Computed values

ZrAg [Pm-3m]
functional: GGA-PBEsol
volume: 19.5 Å³ per atom
experiment: ZrAg (P4/nmm): volume 19.85 Å³/atom (diffraction)

monoclinic ordered WS$_{1.5}$Se$_{0.5}$ [Pm]
functional: HSE06@PBE
calculated smallest direct gap: 2.010 eV

cubic Mg$_{2}$Pt [Fm$\bar{3}$m]
functional: GGA-PBE
volume: 20.6 Å³ per atom

NbN [Fm-3m]
functional: BLYP
density of states within about 0.2 eV of the Fermi level: 0.551 states/eV per atom
shear modulus (Hill average): 105.3 GPa
Young's modulus (Hill average): 280.3 GPa
elastic constant C11: 538.9 GPa
elastic constant C12: 144.1 GPa
elastic constant C44: 67.28 GPa
experiment: shear modulus 165 GPa (Voigt average of elastic constants measured by neutron scattering), Young's modulus 360 GPa (cubic, 298 K), C11 608 GPa (295 K, neutron scattering), C12 134 GPa (295 K, neutron scattering), C44 117 GPa (295 K, neutron scattering)

trigonal ordered In$_{0.25}$Al$_{0.75}$N [P3m1], at 5 GPa
functional: PBE0@PBE
calculated band gap: 3.34 eV

orthorhombic CrFe$_{2}$ [Fmmm]
functional: PET-OMat-S (machine-learned potential)
remark: not the ground state
energy of formation: 0.05 eV per atom

marcasite-type As$_{2}$Ru, -0.75% uniaxial strain along [010]
functional: r²SCAN
mean electron mass: 0.75 electron masses

tetragonal AlCeGe [I4$_{1}$md], -3% uniaxial strain along [100]
functional: GGA-PBEsol
calculated band gap: 0.00 eV

rhombohedral ordered Sc$_{0.5}$Ga$_{0.5}$N [R$\bar{3}$m]
functional: GGA-PBEsol
energy of formation: -1.10 eV per atom

cubic Br$_{6}$CuGaK$_{2}$ [Fm$\bar{3}$m], at 3 GPa
functional: r²SCAN
calculated band gap: 0.00 eV

tetragonal Bi$_{4}$Sn [I4/mmm]
functional: r2SCAN+D3(BJ)
density of states within about 0.2 eV of the Fermi level: 0.586 states/eV per atom

monoclinic Ni$_{3}$PtSi$_{4}$ [Pm]
functional: r²SCAN
volume: 12.7 Å³ per atom

orthorhombic BFe [Pnma], -4.5% uniaxial strain along [100]
functional: GGA-PBEsol
volume: 7.7 Å³ per atom
experiment: unstrained BFe (Pnma): volume 8.23 Å³/atom (300 K, diffraction)

Ge1 Nb1 Si2 Ti2 [P2/m, No. 10], +4.5% biaxial strain in the (001) plane
functional: rSCAN
density of states within about 0.2 eV of the Fermi level: 0.484 states/eV per atom

tetragonal PbSeSn$_{4}$Te$_{4}$ [I4/mmm], -1% biaxial strain in the (001) plane
functional: MACE-MPA-0 (machine-learned potential)
volume: 31.6 Å³ per atom

HfSe$_{2}$, 2D form
functional: GGA-PBE
lowest optical phonon at the zone centre (negative if imaginary): 89.96 cm⁻¹

monoclinic HfO$_{2}$ [C2/m], +1.6% biaxial strain in the (100) plane
functional: r²SCAN
volume: 14.5 Å³ per atom
experiment: unstrained HfO2 (P21/c): volume 11.53 Å³/atom (diffraction)

tetragonal FeNiPt$_{2}$ [P4/mmm]
functional: MACE-MPA-0 (machine-learned potential)
remark: not the ground state
bulk modulus: 217 GPa

orthorhombic CMo$_{2}$N$_{3}$Ti$_{2}$ [Imm2]
functional: GGA-PBEsol
density of states within about 0.2 eV of the Fermi level: 0.358 states/eV per atom

monoclinic N$_{2}$OZr$_{2}$ [C2/m]
functional: GGA-PBE
energy of formation: -2.06 eV per atom

monoclinic Al$_{4}$CN$_{3}$Ti$_{8}$ [P2/m], +1% biaxial strain in the (001) plane
functional: GGA-PBE
longest distance from N to its first shell of neighbours: 2.101 Å
strain normal to the (001) plane: -0.575 %

wurtzite CSi
functional: Tersoff (force field)
shear modulus (Hill average): 183.0 GPa
Young's modulus (Hill average): 431.7 GPa
energy relative to the R3m structure: 0.00 meV/atom
Poisson's ratio (Hill average): 0.179
Vickers hardness (empirical estimate): 27.64 GPa
longitudinal speed of sound in a polycrystal: 12.07 km/s
experiment: CSi (phase not stated): shear modulus 192 GPa (ceramic, armour-grade tile, density 3.154 g/cm3, ultrasonic), Poisson's ratio 0.19 (ceramic, sintered), longitudinal speed of sound 12.18 km/s (ceramic, CSi-B grade, density 3.23 g/cm3); CSi (α, P63mc): Young's modulus 440 GPa (particles), Vickers hardness 24 GPa (298 K, approximate value, micro Vickers indentation)

rhombohedral C$_{2}$TaTi [R$\bar{3}$m], +0.8% uniaxial strain along [1-100]
functional: SevenNet-0 (machine-learned potential)
energy relative to the unstrained cell: 0.650 meV/atom
uniaxial stress, positive in tension: 2.408 GPa

orthorhombic ordered Zr$_{0.5}$Ti$_{0.5}$O$_{2}$ [Cmmm]
functional: GW (G0W0@PBE)
calculated smallest direct gap: 3.583 eV
experiment: Zr0.5Ti0.5O2 (alloy, Pbcn): band gap 3.65 eV (diffuse reflectance at room temperature)

Ga4PAs2Sb [R3m]
functional: GFN1-xTB (tight binding)
volume: 24.8 Å³ per atom

Fe2MnPdNi4 [Pmmm]
functional: GGA-PBEsol
remark: not the ground state
volume: 11.5 Å³ per atom

orthorhombic MgO$_{3}$Zn$_{2}$ [Imm2], -2% uniaxial strain along [010]
functional: rigid-ion Morse (force field)
energy relative to the unstrained cell: 1.460 meV/atom
uniaxial stress, positive in tension: -2.060 GPa

cubic Ba$_{3}$S$_{6}$W [Fm$\bar{3}$m], at 1.5 GPa
functional: GGA-PBE
volume: 28.5 Å³ per atom

Al4HfZrC5 [R3m], -2% biaxial strain in the (11-20) plane
functional: GGA-PBE
density of states within about 0.4 eV of the Fermi level: 0.155 states/eV per atom
energy relative to the unstrained cell: 12.40 meV/atom
mean in-plane stress, positive in tension: -8.504 GPa

10H-SZn, at 1.5 GPa
functional: GGA-PBE
lattice constant a: 3.822 Å
lattice constant c: 31.23 Å
density: 4.095 g/cm³
mean distance to the nearest neighbour: 2.341 Å
shortest distance from Zn to its first shell of neighbours: 2.340 Å
longest distance from Zn to its first shell of neighbours: 2.345 Å
experiment: SZn (phase not stated) at ambient pressure: density 4.08 g/cm³ (CVD material); SZn (wurtzite 10H, P63mc) at ambient pressure: a = 3.824, c = 31.2 Å

tetragonal BaO$_{6}$PbSn$_{2}$ [P4/mmm]
functional: GGA-PBE
volume: 14.7 Å³ per atom

LuYAl2O6 [P4/mmm], at 16 GPa
functional: GGA-PBEsol
mean electron mass: 0.43 electron masses